Computed values

1. Pb2HfSnO6 in Pmm2: DFT-PBE unit-cell parameter a 4.148 angstrom, unit-cell edge length b 8.244 angstrom, cell length c 4.208 angstrom, D_calc 9.321 g/cm³, mean nearest-neighbour (NN) spacing 2.153 angstrom, average distance from Hf to its 6 nearest neighbors 2.091 angstrom
2. Sn2SH2 in C2/m: rev-vdW-DF2 unit-cell parameter a 9.087 angstrom, unit-cell edge length b 7.503 angstrom, cell length c 5.548 angstrom
3. wurtzite zinc telluride in P63mc, #186: DFT-PBEsol unit-cell parameter a 4.278 angstrom, cell length c 7.044 angstrom, D_calc 5.740 g/cm³, mean nearest-neighbour (NN) spacing 2.626 angstrom, minimum distance between any two atoms 2.626 angstrom; vs lab value: a = 4.31, c = 7.09 Å (wurtzite, 298 K); ZnTe (F-43m): density = 5.64 g/cm³ (300 K)
4. rhombohedral InGaAl2O6 in R3, #146, Mg atom occupying an Al lattice site (MgAl) (site 2 of 2), 1 of 8 replaced: DFT-PBE unit-cell parameter a 5.105 angstrom, cell length c 13.61 angstrom, average distance from the dopant site to its 6 nearest neighbors 2.085 angstrom, volume change per atom 1.133 %
5. B6C3SeS2, Sb substituting for S in a sheet, 1 in 6: DFT-PBEsol unit-cell parameter a 4.997 angstrom, geometric thickness (center to center of the outermost atoms) 3.353 angstrom, average distance from the dopant site to its 3 nearest neighbors 2.301 angstrom, change in the in-plane area per atom 0.622 %
6. Te in C2, As substituting for Te (site 2 of 2), under +1.5% of biaxial strain in the (11-20) plane, 1 in 24: PBE+D3(BJ) unit-cell parameter a 7.569 angstrom, unit-cell edge length b 4.244 angstrom, cell length c 6.050 angstrom, average distance from the dopant site to its 2 nearest neighbors 2.784 angstrom, volume change per atom -0.747 %
7. monoclinic Ni3PdSi4 in Pm, #6, In atom occupying a Si lattice site (InSi) (site 4 of 4), x_In = 6.25%: DFT-PBEsol unit-cell parameter a 5.319 angstrom, unit-cell edge length b 3.337 angstrom, cell length c 5.766 angstrom, average distance from the dopant site to its 8 nearest neighbors 2.616 angstrom, volume change per atom 2.159 %
8. rhombohedral ordered Ge0.125Si0.875 in R3, #146, Sb atom occupying a Ge lattice site (SbGe), 1 of 4 replaced: DFT-PBEsol unit-cell parameter a 9.448 angstrom, cell length c 5.753 angstrom, average distance from the dopant site to its 4 nearest neighbors 2.608 angstrom, volume change per atom 1.294 %
9. C54 titanium disilicide in Fddd, #70: DFT-PBE unit-cell parameter a 4.804 angstrom, unit-cell edge length b 8.261 angstrom, cell length c 8.564 angstrom; vs lab value: a = 4.8, b = 8.268, c = 8.552 Å (diffraction, on the paper's own axes)
10. yttrium fluoride in Pm-3m, no. 221, Y-site Mn, sublattice concentration 1/8: DFT-r2SCAN unit-cell parameter a 4.296 angstrom, average distance from the dopant site to its 6 nearest neighbors 1.998 angstrom, volume change per atom -3.697 %
11. monoclinic WMoSe2Te2 in Pm, #6: rev-vdW-DF2 unit-cell parameter a 5.902 angstrom, unit-cell edge length b 3.418 angstrom, cell length c 7.164 angstrom, D_calc 8.193 g/cm³, mean nearest-neighbour (NN) spacing 2.606 angstrom, conventional unit cell angle β 103.7 degrees
12. NiAs-type SnCu in P63/mmc, #194, Co atom occupying a Cu lattice site (CoCu), 1 of 16 replaced: DFT-PBEsol unit-cell parameter a 4.085 angstrom, cell length c 5.007 angstrom, average distance from the dopant site to its 8 nearest neighbors 2.570 angstrom, volume change per atom -1.324 %